Simulation summary

YScAl₂N₄ (P4mm) / DFT-r2SCAN / lowest q = 0 optical phonon frequency ν_opt (minus sign if imaginary) -236.5 cm⁻¹
Cs₂FBr (R3̄m) / evGW@r2SCAN / calculated electronic band gap 7.90 eV
ilmenite-type LiNbO3 (R-3), -1% biaxial strain in the (11-20) plane / DFT-HSE06 / lattice constant c 14.15 Å / density 4.468 g/cm³ / mean nearest-neighbour (NN) spacing 1.922 Å / shortest O nearest-neighbour distance 1.871 Å / distance from oxygen to the furthest atom in its first coordination sphere 2.275 Å / ε_⊥ (normal to the (112̄0) plane) 0.600 %; vs measured: unstrained LiNbO3 (R-3): a = 5.212, c = 14.356 Å (powder, Powder X-ray Rietveld refinement); unstrained LiNbO3 (trigonal 3m, R3c): density 4.64 g/cm³ (single crystal)
Cd₂Zn₄SeS₅ (P1), +2% [001] uniaxial strain / DFT-PBEsol / ε_s 9.8
HgZnSe2 (Cm), at 4 GPa / r2SCAN+SOC / calculated electronic band gap 0.45 eV
NaCoO2 (P4/nmm) / r2SCAN+SOC (remark: not the ground state) / net magnetization 1.00 Bohr magnetons per atom
YTlSe₂ (P6₃/mmc), +2% biaxial strain parallel to (0001) / DFT-PBEsol / lowest q = 0 optical phonon frequency ν_opt (minus sign if imaginary) 35.09 cm⁻¹ / average high-frequency dielectric constant 8.379 / static refractive index n(0) averaged over directions 2.895 / birefringence (n_e − n_o) 0.117
In₇Sb₂ (P3̄1m) / vdW-DF-C09 (remark: without LO-TO splitting) / highest-frequency Γ mode without LO–TO splitting 93 cm⁻¹
SnGe₃S₄ (Pm), -2.4% biaxial strain parallel to (001) / Hartree-Fock / calculated electronic band gap 5.43 eV; vs measured: Ge0.75Sn0.25S (Pnma): band gap 1.4 eV (nanostructure, diffuse reflectance)
BiSbSeTe₂ (R3̄m) / DFT-HSE06 (remark: doubtful: it includes the strain energy of another functional's geometry) / E_f -0.24 eV/atom
AgRh₄Ti₅ (P4/mmm) / DFT-PBEsol / E_f -0.58 eV/atom
MoPt (P6̄m2) / DFT-r2SCAN (remark: without LO-TO splitting) / highest-frequency Γ mode without LO–TO splitting 212 cm⁻¹
V₃Ni₂ (I4/mmm), +2% [001] uniaxial strain / PET-OMat-S (machine-learned potential) / volume 12.3 Å³ per atom
Co₃PtSi₄ (R3) / PET-OMat-S (machine-learned potential) / E_f -0.52 eV/atom
ScGaN₂ (Cm), +2% [010] uniaxial strain / TASK / calculated electronic band gap 2.88 eV
Ca₃Ti₂O₇ (I4/mmm) / DFT-HSE06 / density 3.807 g/cm³ / mean nearest-neighbour (NN) spacing 2.042 Å / cell length a 3.836 Å / lattice constant c 19.45 Å / mean radius of the first coordination shell around the calcium site 2.642 Å; vs measured: Ca3Ti2O7 (Cmc21): density 3.75 g/cm³ (annealed at 1200 C)
RbKZn₂F₆ (Fm3̄m) / PET-MAD-S 1.6 (machine-learned potential) / volume 13.5 Å³ per atom
PtPd₂Cd (P4/mmm) / PET-MAD-S 1.6 (machine-learned potential) / elastic constant C44 66.27 GPa / Hill-averaged Poisson ratio 0.384 / longitudinal sound speed in the polycrystalline material 3.908 km/s / aggregate shear-wave velocity V_S 1.695 km/s / elastic Debye temperature θ_D 226.7 K
Mg₂GeO₄ (I4̄2m) / AM05 / volume 13.7 Å³ per atom; vs measured: Mg2GeO4 (Fd-3m): volume 10.01 Å³/atom (diffraction)
Ag₂InSnSb₂ (R3m), -1.5% [0001] uniaxial strain / AM05 / mean density of states in a window of roughly ±0.2 eV centred on E_F 0.393 states/eV per atom
SrMgZn₂ (R3̄m), fixed SrMgCu₂ cell / MACE-MPA-0 (machine-learned potential) / lowest q = 0 optical phonon frequency ν_opt (minus sign if imaginary) 93.38 cm⁻¹
BaPtSn₂ (R3̄m) / DFT-r2SCAN / (ρλ)_ab 16.92 10⁻¹⁶ Ω m² / c-axis resistivity–mean free path product 41.32 10⁻¹⁶ Ω m²
Hf₂InN (R3̄m) / DFT-PBEsol / elastic constant C13 101.1 GPa / elastic constant C33 252.5 GPa / elastic constant C44 76.08 GPa / Hill-averaged Poisson ratio 0.266 / longitudinal sound speed in the polycrystalline material 4.653 km/s / aggregate shear-wave velocity V_S 2.627 km/s
GaAlO₂ (R3̄m), +2.4% [11̄00] uniaxial strain / DFT-HSE06 / strain energy per atom 5.967 meV per atom / uniaxial stress (tension positive) 7.613 GPa
Ca₂CuO₃ (Immm), +2% (100) biaxial strain, out-of-plane dimension fixed / DFT-r2SCAN / lowest q = 0 optical phonon frequency ν_opt (minus sign if imaginary) 157.4 cm⁻¹
Pb₂CdSnTe₄ (R3̄m) / DFT-r2SCAN / lowest q = 0 optical phonon frequency ν_opt (minus sign if imaginary) 22.16 cm⁻¹
Au₂In₂S₃Se (C2) / DFT-PBEsol / lowest q = 0 optical phonon frequency ν_opt (minus sign if imaginary) 43.26 cm⁻¹
Mg₃Zn₂HgS₆ (P3m1) / DFT-HSE06 (remark: without LO-TO splitting) / highest-frequency Γ mode without LO–TO splitting 409 cm⁻¹
Pd₂AuZn₃ (P4/mmm), at 10 gigapascals / DFT-PBEsol / mean density of states in a window of roughly ±0.2 eV centred on E_F 0.257 states/eV per atom
Ba2SrPbTe3S (Pm) / DFT-r2SCAN / density 5.389 g/cm³ / mean nearest-neighbour (NN) spacing 3.170 Å / cell length a 8.257 Å / length of lattice vector b 4.682 Å / lattice constant c 8.345 Å / β angle of the conventional unit cell 110.0 degrees
Sr₂ScWS₃O₃ (Cm) / DFT-PBEsol / E_f -2.19 eV/atom
In4Pb (C2/m) / HSE12 / mean density of states in a window of roughly ±0.4 eV centred on E_F 0.395 states/eV per atom